When Sn2In3Au4Sb (P3m1) is calculated with PBEsol, the volume is 23 Å³ per atom.
We ran r2SCAN+rVV10 on NaLaC2O6 (Pmc21) and found that its volume is 12 Å³ per atom.
When TiNiB3 (Cmcm) is calculated with r2SCAN, the volume is 8 Å³ per atom.
When BeCu2GeSe4 (I-4) is calculated with r2SCAN, the volume is 20 Å³ per atom.
When Ga2CoO4 (P4122) is calculated with r2SCAN+U, the volume is 10 Å³ per atom.
We ran r2SCAN on InCa3N (Pm-3m) and found that its volume is 24 Å³ per atom.
We ran r2SCAN on Ti3ScN4 (Cmmm) and found that its volume is 10 Å³ per atom.
When Ga4Ti2Y (I4/mmm) is calculated with r2SCAN, the volume is 18 Å³ per atom. As measured, it has a volume of 17.65 Å³/atom (diffraction).
When Ba4SbAsO (I4mm) is calculated with r2SCAN, the volume is 35 Å³ per atom.
We ran HSE06 on antifluorite Mg2Ge (Fm-3m) and found that its volume is 22 Å³ per atom.
When Rb2LiSb (Cmcm) is calculated with r2SCAN+rVV10, the volume is 39 Å³ per atom.
When V10Ge3Si3 (Fmm2) is calculated with r2SCAN, the volume is 13 Å³ per atom.
We ran r2SCAN on GaInZnS4 (I-4) and found that its volume is 23 Å³ per atom.
We ran r2SCAN on NiCoV2Nb2 (Amm2) and found that its volume is 14 Å³ per atom.
We ran HSE06 on Bi3AsTe6 (R3m) and found that its volume is 34 Å³ per atom.
We ran r2SCAN on V3Ta2Si (P63/mmc) and found that its volume is 15 Å³ per atom.
We ran r2SCAN on Co2CaGeN (Cmcm) and found that its volume is 14 Å³ per atom.
We ran r2SCAN+U on VIn3O6 (R3) and found that its volume is 12 Å³ per atom.
When BaCaSn (Pnma) is calculated with r2SCAN+rVV10, the volume is 38 Å³ per atom.
We ran r2SCAN+rVV10 on tetragonal TlInTe2 (I4/mcm) and found that its volume is 33 Å³ per atom. Experimentally, it has a volume of 32.38 Å³/atom (diffraction).
When enargite-type Cu3PSe4 is calculated with r2SCAN, the volume is 20 Å³ per atom. Experimentally, it has a volume of 20.45 Å³/atom (diffraction).
We ran r2SCAN on BaAlBO3F2 (P-62c) and found that its volume is 12 Å³ per atom. Experiment gives BaAlBO3F2 (P63/m) a volume of 12.12 Å³/atom (diffraction).
When InCaSb (P4/nmm) is calculated with vdW-DF-cx, the volume is 30 Å³ per atom.
When SrCoN (P42/mmc) is calculated with r2SCAN, the volume is 17 Å³ per atom.
When Ti2CaN3 (Immm) is calculated with r2SCAN, the volume is 12 Å³ per atom.
We ran r2SCAN on L10 PdMn (P4/mmm) and found that its volume is 15 Å³ per atom. As measured, PdMn (P4/mmm) has a volume of 14.84 Å³/atom (diffraction).
We ran r2SCAN on CrMn3 (Cm) and found that its volume is 15 Å³ per atom.
We ran r2SCAN on Pt2Fe (I41/amd) and found that its volume is 14 Å³ per atom.
We ran r2SCAN+rVV10 on B1 CsI and found that its volume is 56 Å³ per atom. Experimentally, CsI (Pm-3m) has a volume of 47.62 Å³/atom (diffraction).
We ran r2SCAN on Al2Rh3Sc (P-3m1) and found that its volume is 14 Å³ per atom.
When Ruddlesden–Popper Ru3Sr4O10 (Cmce) is calculated with r2SCAN, the volume is 13 Å³ per atom. Experimentally, it has a volume of 12.87 Å³/atom (diffraction).
We ran r2SCAN on In3YSe6 (R3) and found that its volume is 27 Å³ per atom.